With r²SCAN, we obtain for AsBiBr₂Ca₈Te₄ in C222 a V/N of 31 A^3/atom.
With r²SCAN, we obtain for Na5CuO2Te in P4/mmm a V/N of 20 A^3/atom.
With BEEF-vdW, we obtain for AgGe₂Sc in P4/nmm a V/N of 19 A^3/atom.
Calculations on C₂InV₅ in Immm with PBEsol yield a V/N of 12 A^3/atom.
Calculations on C₃H₆Se in P2₁/c with rVV10 yield a V/N of 10 A^3/atom.
With HSE06, we obtain for niobium metal a V/N of 18 A^3/atom. Experimentally, it has a volume of 17.98 Å³/atom (diffraction).
Calculations on ordered Mg₁.₅Zn₀.₅VO₄ in R3̄m (-2.4% axial strain in the [0001] direction) with PBEsol yield a V/N of 10 A^3/atom.
Calculations on ordered Sc₂Cd₀.₅Zn₀.₅Cu in R3̄m ((0001) in-plane biaxial strain of -0.75%) with HSE06 yield a V/N of 19 A^3/atom.
Calculations on ScNiGa in P-62m with PET-OMat-S (machine-learned potential) yield a V/N of 16 A^3/atom.
Calculations on ClHLi₂ in R3̄m ((0001) in-plane biaxial strain of +3%) with vdW-DF-cx yield a V/N of 14 A^3/atom.
With r²SCAN, we obtain for CPbY₃ in Pm3̄m ((110) in-plane biaxial strain of -1.6%) a V/N of 23 A^3/atom.
Calculations on C₁₀H₁₁NTe in P1̄ with r²SCAN+D4+SOC yield a V/N of 11 A^3/atom. As measured, it has a volume of 11.24 Å³/atom (294 K, diffraction).
With rev-vdW-DF2, we obtain for O₄SZn₂ in P2/c a V/N of 14 A^3/atom.
With PBEsol, we obtain for GaNiO₆Pb₂ in R3 a V/N of 12 A^3/atom.
Calculations on Co₅Cu in Cmmm ((100) in-plane biaxial strain of +2.25%) with MACE-MPA-0 (machine-learned potential) yield a V/N of 11 A^3/atom.
Calculations on IrRhNi2Al4 in R-3m with AM05 yield a V/N of 13 A^3/atom.